Simulation summary

## Co3Al (Fm-3m)
EAM (force field) results
mean atomic volume: 10.8 A^3/atom

## LiF2H (No. 194)
DFT-r2SCAN results
a-axis length: 2.958 Å
lattice parameter c: 8.739 Å
mass density: 2.303 g/cc
⟨dNN⟩: 1.352 Å
measured: LiF2H (R-3m): density 2.22 g/cm³

## scandium sesquitelluride (Sc2Te3) (No. 167)
DFT-r2SCAN results
mass density: 5.128 g/cc
⟨dNN⟩: 2.914 Å
a-axis length: 7.278 Å
lattice parameter c: 20.02 Å
average distance from the Te site to its 4 nearest neighbors: 2.929 Å
measured: Sc2Te3 (hexagonal): density 5.29 g/cm³ (298 K)

## K2SeI4 (No. 139), under +1.12% shear between [001] and [110]
DFT-HSE06 results
calculated bandgap: 2.17 eV

## CsPbBr2Cl (No. 36)
DFT-PBEsol results
bulk elastic modulus: 17 GPa

## tetragonal rutile stannic oxide, (110) biaxial strain, ε = +3.6%
DFT-PBEsol results
total energy per atom referenced to zero strain: 44.32 meV atom⁻¹
avg. in-plane stress (+ = tension): 15.08 GPa

## MgV2Rh3 (No. 123)
DFT-r2SCAN results
total magnetic moment per atom: 0.35 μ_B/atom

## SrSbPO6 (No. 149)
DFT-PBEsol results
C33: 139.5 GPa
C44: 46.63 GPa
Hill-averaged Poisson ratio: 0.288
longitudinal wave velocity of the polycrystalline aggregate: 6.398 km s⁻¹
vt (polycrystal): 3.491 km s⁻¹
Debye temperature ΘD from the average sound velocity: 496.6 K

## KPbIrH6 (No. 216)
LC-ωPBE results
remark: without LO-TO splitting
ω_max(Γ): 2070 1/cm

## famatinite (Cu3SbS4)
DFT-r2SCAN results
heat of formation: -0.33 eV/atom
measured: formation enthalpy -248 kJ/mol (powder, 298 K, EMF)

## BaZnOSe (P63mc)
GW (G0W0 from HSE06) results
calculated minimum vertical band gap: 3.751 eV

## Ge4F4I3Br (Cm)
r2SCAN+rVV10 results
calculated bandgap: 2.69 eV

## Cs3RbO4 (No. 5)
DFT-r2SCAN results
orientationally averaged effective hole mass (harmonic average): 3.907 mₑ
highest Γ-point phonon frequency of the simulation cell: 824.7 1/cm
alloy formation enthalpy from the Cmce parent compounds CsO and RbO: 4.405 meV atom⁻¹

## Sr3Ca3GeO8 (No. 12)
DFT-r2SCAN results
highest Γ-point phonon frequency of the simulation cell: 544.2 1/cm
alloy formation enthalpy from the Fm-3m parent compounds Ca6GeO8 and Sr6GeO8: 33.00 meV atom⁻¹

## TaSbO5 (No. 85)
SevenNet-0 (machine-learned potential) results
arithmetic mean of the Voigt and Reuss shear moduli: 43.29 GPa
isotropic Young's modulus in the Voigt–Reuss–Hill (VRH) scheme: 103.8 GPa
C11: 109.0 GPa
C12: 7.94 GPa
C13: 39.27 GPa
C33: 145.9 GPa

## InGa3PSb3 (No. 156)
DFT-PBEsol results
heat of formation: -0.08 eV/atom